Computed values

We ran PBE+SOC on gallium antimonide (under biaxial strain of +1% in the (110) plane) (remark: doubtful: the gap is so narrow that the bands may be crossed or inverted) and found that its calculated minimum vertical band gap is 0.039 eV. In experiments on unstrained GaSb (zincblende, F-43m), the band gap is 0.81 eV (4 K).